Computed values

1. β-Si3N4 in P63/m, -0.5% uniaxial strain along [0001]: DFT (r2SCAN) atomic volume 10.4 Å³/atom; vs measured: unstrained Si3N4 (P63/m): volume = 10.40 Å³/atom (295 K, diffraction)
2. GaB₂PAs₂ in P3m1, No. 156: DFT (LDA) formation energy per atom 0.00 eV atom⁻¹
3. TaCo₆In in P6₃/mmc, No. 194: DFT (PBE) atomic volume 12.6 Å³/atom
4. Sn2Si6C5Ge3 in P3m1: rev-vdW-DF2 atomic volume 15.4 Å³/atom
5. Al4Te2SeS in P3m1, +3% biaxial strain in the (0001) plane: PBE+D3 E_strained − E_unstrained 13.49 meV atom⁻¹, mean in-plane stress σ_∥ (positive = tensile) 2.516 GPa
6. Sn₂Si₃Ge₅ in I4̄m2, No. 119: DFT (PBEsol) atomic volume 23.9 Å³/atom
7. Co₂NiAl in Pmmm, No. 47, in the unit cell of Co₂PtAl: DFT (LDA) near-Fermi-level density of states (DOS, window half-width ≈ 0.2 eV) 1.489 states/eV per atom, mean magnitude of the group velocity on the Fermi surface 1.823 10⁵ m/s, electron spin polarization in an energy window around E_F -72.05 %, largest local spin magnetic moment μ_spin 1.163 μB
8. rock-salt potassium bromide in Fm3̄m, No. 225: PET-OMat-S (machine-learned potential) atomic volume 37.8 Å³/atom; vs measured: volume = 35.69 Å³/atom (diffraction)